{"compound": "C₂NbTi", "space_group": "P4/mmm", "method": "GGA-PBEsol", "V/N [A^3/atom]": 10}
{"compound": "Zr5Ti3Au2Ag2", "space_group": "Imm2", "method": "r²SCAN", "V/N [A^3/atom]": 20}
{"compound": "SrAg2GeSi", "space_group": "I4mm", "method": "GGA-PBEsol", "V/N [A^3/atom]": 20}
{"compound": "Au₃Rh₂Y₃", "space_group": "P6̄2m", "method": "GGA-PBEsol", "V/N [A^3/atom]": 20}
{"compound": "GaHf₂Si₂", "space_group": "C2/m", "method": "BEEF-vdW", "V/N [A^3/atom]": 17}
{"compound": "Cd₂MgSSe₂", "space_group": "Immm", "method": "r²SCAN", "V/N [A^3/atom]": 21}
{"compound": "NiPdPtTe₆", "space_group": "P312", "method": "SevenNet-0 (machine-learned potential)", "V/N [A^3/atom]": 25}
{"compound": "YScZr6Cu4", "space_group": "I4mm", "method": "PET-OMat-S (machine-learned potential)", "V/N [A^3/atom]": 20}
{"compound": "BiIn₂Sb", "space_group": "P4mm", "method": "r²SCAN", "remark": "doubtful: it relaxed to a cell whose proportions differ from the given one's by over 8%", "V/N [A^3/atom]": 31}
{"compound": "IrLi₄O₄", "space_group": "I4/m", "method": "MACE-MPA-0 (machine-learned potential)", "remark": "not the ground state; doubtful: it relaxed to a cell whose proportions differ from the given one's by over 8%", "V/N [A^3/atom]": 11}
{"compound": "Br₁₀CoY₆", "space_group": "P1̄", "method": "r²SCAN", "V/N [A^3/atom]": 31}
{"compound": "NiAs-type CuSn", "method": "PET-MAD-S 1.6 (machine-learned potential)", "V/N [A^3/atom]": 19, "lab value": "volume = 19.33 Å³/atom (diffraction)"}
{"compound": "Au₇Ge₂In", "space_group": "I4/mmm", "method": "r²SCAN", "V/N [A^3/atom]": 19}
{"compound": "FeGeScSiZr", "space_group": "Cm", "method": "MACE-MPA-0 (machine-learned potential)", "V/N [A^3/atom]": 17}
{"compound": "Hg₅Se₄Te₄Zn₃", "space_group": "Cm", "method": "Stillinger-Weber (force field)", "V/N [A^3/atom]": 29}
{"compound": "As₂Ba₈N₄PSbZn₄", "space_group": "Cm", "method": "PET-OMat-S (machine-learned potential)", "V/N [A^3/atom]": 27}
{"compound": "AsB₁₀N₈P", "space_group": "C222", "method": "PET-OMat-S (machine-learned potential)", "V/N [A^3/atom]": 7}
{"compound": "HfPt₂S₃Se₃", "space_group": "Cm", "method": "HSE06+D3", "V/N [A^3/atom]": 22}
{"compound": "PPt₆Y₂", "space_group": "R3̄m", "method": "PET-OMAD-S (machine-learned potential)", "V/N [A^3/atom]": 17}
{"compound": "Nb₃Ta₄W₃", "space_group": "Amm2", "method": "GGA-PBEsol", "V/N [A^3/atom]": 17}
{"compound": "AuBaGe", "space_group": "P6̄m2", "method": "r²SCAN", "V/N [A^3/atom]": 28}
{"compound": "Cu₂MnNi", "space_group": "I4/mmm", "method": "GGA-PBEsol", "V/N [A^3/atom]": 11}
{"compound": "AlBCu₄Ga₂S₈", "space_group": "C2", "method": "PET-OMAD-S (machine-learned potential)", "V/N [A^3/atom]": 17}
{"compound": "CSi₂Ti₆", "space_group": "P6̄2m", "method": "GGA-PBEsol", "V/N [A^3/atom]": 14}
{"compound": "Ti2PdN", "space_group": "P63/mmc", "method": "r²SCAN", "V/N [A^3/atom]": 13}
{"compound": "P₂Pd₃PtTe₆", "space_group": "P3̄m1", "method": "MACE-MPA-0 (machine-learned potential)", "V/N [A^3/atom]": 24}
{"compound": "Ag₅Au₂Cu", "space_group": "I4/mmm", "method": "HSE06", "V/N [A^3/atom]": 17}
{"compound": "YGaSe2", "space_group": "R-3m", "method": "HSE06", "V/N [A^3/atom]": 27}
{"compound": "cubic double perovskite strontium nickel molybdate", "method": "r2SCAN+rVV10", "V/N [A^3/atom]": 12, "lab value": "Sr2NiMoO6 (I4/m): volume = 12.16 Å³/atom (diffraction)"}
{"compound": "CoPd3Zn4", "space_group": "P4/mmm", "method": "r²SCAN", "V/N [A^3/atom]": 13}
{"compound": "NbZn₅Zr₄", "space_group": "P4/mmm", "method": "PET-MAD-S 1.6 (machine-learned potential)", "V/N [A^3/atom]": 18}
{"compound": "Ge₂In₃RuY₃", "space_group": "P6̄2m", "method": "GGA-PBEsol", "V/N [A^3/atom]": 21}